Q: What does r2SCAN+rVV10 give for Cu3In3O8 [P-1]?
A: The magnetic moment is 0.00 μB per atom.

Task: estimate the r2SCAN+rVV10 result for the (111) surface of InTe [Pm-3m].
Answer: surface energy 0.12 J/m²

Task: estimate the r2SCAN, for the best-conducting or the mean polarisation result for Sm3NiSi2 [Pnma] (remark: above a zero of ε1 at 0.34 eV that is too damped to count).
Answer: energy of the lowest plasmon for the best-conducting or the mean polarisation 14.27 eV

When FeAsO4 (P21/c) is measured, the ordered moment is 4.01 μB (for Fe, 4.2 K, time-of-flight neutron powder diffraction).
Task: estimate the r2SCAN+U result for iron(III) arsenate [Imma].
Answer: largest atomic moment 4.04 μB, magnetisation 0.00 T and lead of parallel spins over the best other order -44 meV per magnetic atom

Task: estimate the DFT-PBEsol result for La6In2O [Fm-3m].
Answer: formation energy -0.87 eV per atom

Experimentally, Zr2Al4C5 (R3m) has a volume of 11.86 Å³/atom (diffraction).
Task: estimate the DFT (r2SCAN) result for Zr2Al4C5 [R-3m].
Answer: volume 12.0 Å³ per atom

Q: What does DFT (r2SCAN) give for TaTi2C3 [Pnma]?
A: The width of the hyperbolic range of photon energy is 0.00 eV, the chroma C* is 6, the lightness L* is 68, the redness a* is -2, the yellowness b* is -6 and the least plasma energy over polarisations is 5.11 eV.

Task: estimate the r2SCAN+rVV10 result for BiY5P4 [R-3m].
Answer: volume 24.2 Å³ per atom

Task: estimate the the bands' velocities (r2SCAN, with PBEsol's spin-orbit correction) result for PtTe [R-3m].
Answer: plasma energy in r2SCAN, with any correction for spin-orbit coupling 5.43 eV

Q: What does DFT (r2SCAN) give for matlockite-type calcium chlorofluoride?
A: The computed band gap is 6.28 eV.

As measured, Cu2MnAl (Fm-3m) has a saturation moment per atom of 1 μB (L2_1 (Heusler), approximate, per Mn atom, fully ordered, extrapolated to 0 K).
Q: What does DFT (r2SCAN) give for Cu2MnAl Heusler alloy [Fm-3m]?
A: The magnetic moment is 0.94 μB per atom.

Q: What does DFT (r2SCAN) give for the (31-1) CuZr2Si2 surface [C2/m]?
A: The work function is 4.13 eV.